Calculated properties

* AsIn$_{3}$PSb in Imm2, +1.5% biaxial strain in the (100) plane: PBE strain energy per atom 3.861 meV/atom, average in-plane stress (σ$_{xx}$ + σ$_{yy}$)/2 (tensile > 0) 1.351 GPa
* Sc2Ge2O7 in Fd-3m, +0.8% biaxial strain in the (111) plane: PBEsol volume 10.2 Å³ per atom
* CoPd$_{2}$PtSi$_{4}$ in Pm: PBE formation energy per atom -0.58 eV atom⁻¹
* K$_{6}$O$_{7}$Si$_{2}$ in P2$_{1}$/c: r²SCAN lattice parameter a 6.442 angstrom, lattice parameter b 8.878 angstrom, lattice parameter c 10.87 angstrom, ρ 2.624 g cm⁻³, average nearest-neighbor distance 2.059 angstrom, lattice angle β of the conventional cell 124.9 degrees
* As$_{2}$Ga$_{4}$PSb in Pm: PBE avg. NN distance at the Ga site (4 neighbors) 2.517 angstrom
* NaLiBi2Se4 in P4mm: mBJ hole effective mass (harmonic mean over directions) 0.119 m_0
* O$_{4}$TiV in P$\bar{4}$2$_{1}$m, -2% uniaxial strain along [001]: PBEsol net magnetic moment μ 0.17 Bohr magnetons per atom
* CdZnO2 in R3m, on the lattice of MgZnO2: PBEsol average nearest-neighbor distance 1.945 angstrom, avg. NN distance at the Cd site (4 neighbors) 2.069 angstrom
* CoIrSi$_{4}$ in R$\bar{3}$m: PBE ρ 7.086 g cm⁻³, average nearest-neighbor distance 2.333 angstrom, lattice parameter a 3.874 angstrom, lattice parameter c 19.66 angstrom, avg. NN distance at the Ir site (8 neighbors) 2.470 angstrom
* IrMgO$_{6}$Sr$_{2}$ in Fm$\bar{3}$m, -3.6% biaxial strain in the (001) plane: PBE (remark: not the ground state; doubtful) strain energy per atom 29.16 meV/atom
* delafossite CuTaN2 in R-3m, -1.6% biaxial strain in the (10-10) plane: GLLB-SC hole effective mass (harmonic mean over directions) 0.418 m_0
* Li4YTaO6 in C2: PBEsol CBM effective mass 0.83 m_0
* HfSe$_{6}$TaV in P3m1, +1.5% biaxial strain in the (0001) plane: optB88-vdW net magnetic moment μ 0.13 Bohr magnetons per atom
* AuInLi$_{2}$ in F$\bar{4}$3m: PBEsol mean density of states in a window of roughly ±0.2 eV centred on E$_{F}$ 0.302 states/eV per atom, average electron speed at the Fermi level 10.64 10⁵ m/s, Drude plasma energy ħω_p averaged over directions 7.483 eV, directionally averaged resistivity–mean free path product 9.680 10⁻¹⁶ Ω m²
* MoS$_{2}$Se$_{2}$W, 2D sheet, +0.8% biaxial strain in its plane: HSE06 theoretical VBM–CBM gap 2.06 eV
* indium(II) selenide, 2D sheet: LDA (remark: doubtful: it includes the strain energy of another functional's geometry) formation energy per atom -0.41 eV atom⁻¹
* CdHgSTe in R3m: r2SCAN+rVV10 theoretical VBM–CBM gap 0.00 eV
* SiSn in Pm$\bar{3}$m: r²SCAN mean density of states in a window of roughly ±0.2 eV centred on E$_{F}$ 0.508 states/eV per atom, average electron speed at the Fermi level 14.13 10⁵ m/s, ΔE (vs. R3m phase) 456.1 meV/atom
* NiPtS$_{2}$ in P$\bar{3}$m1: RPBE mean density of states in a window of roughly ±0.2 eV centred on E$_{F}$ 0.612 states/eV per atom, average electron speed at the Fermi level 3.320 10⁵ m/s
* Nb3Mo3PtAl in R3: PET-OMAD-S (machine-learned potential) lowest ω$_{opt}$(Γ) (< 0 if imaginary) 105.2 1/cm
* NbO$_{6}$Rb$_{2}$Ta in Fm$\bar{3}$m: PBE ν$_{VRH}$ 0.224, longitudinal sound velocity v$_{l}$ (polycrystalline) 7.117 km s⁻¹, transverse sound velocity v$_{t}$ of the polycrystalline aggregate 4.245 km s⁻¹, θ$_{D}$ from elastic constants 587.9 K
* wurtzite aluminium nitride, +0.8% biaxial strain in the (10-10) plane: GLLB-SC theoretical VBM–CBM gap 6.37 eV; vs experiment: unstrained AlN (P63mc): band gap 6.3 eV (direct)
* As$_{4}$CdIn$_{4}$S in R3m, +0.5% biaxial strain in the (10-10) plane: PBEsol strain energy per atom 0.341 meV/atom, average in-plane stress (σ$_{xx}$ + σ$_{yy}$)/2 (tensile > 0) 0.451 GPa
* pentatitanium trisilicide in P6$_{3}$/mcm: PET-OMat-S (machine-learned potential) volume 15.5 Å³ per atom; vs experiment: volume 15.57 Å³/atom (diffraction)
* Br$_{2}$HMgNa in Pmmm: PBE+U theoretical VBM–CBM gap 3.68 eV
* manganese bismuthide in P6$_{3}$/mmc: AM05 net magnetic moment μ 1.70 Bohr magnetons per atom; vs experiment: saturation moment per atom 1.9 μB (NiAs type)
* HfPbO4 in P-4m2: PBE volume 12.5 Å³ per atom
* rock-salt strontium monotelluride, -0.8% biaxial strain in the (001) plane: LDA (remark: without LO-TO splitting) highest Γ-point phonon frequency 132 1/cm
* GeSeSnTe in R3m, +2% uniaxial strain along [0001]: PBE lowest ω$_{opt}$(Γ) (< 0 if imaginary) 53.86 1/cm
* Al$_{3}$AsP$_{4}$Sb$_{2}$ in R3m: PBEsol mean density of states in a window of roughly ±0.2 eV centred on E$_{F}$ 0.255 states/eV per atom
* HgSe$_{4}$TeZn$_{4}$ in Imm2, +1.2% biaxial strain in the (001) plane: Stillinger-Weber (force field) strain energy per atom 2.259 meV/atom, average in-plane stress (σ$_{xx}$ + σ$_{yy}$)/2 (tensile > 0) 1.180 GPa
* YAP (yttrium monoaluminate), +2% uniaxial strain along [001]: HSE06@PBE theoretical VBM–CBM gap 7.49 eV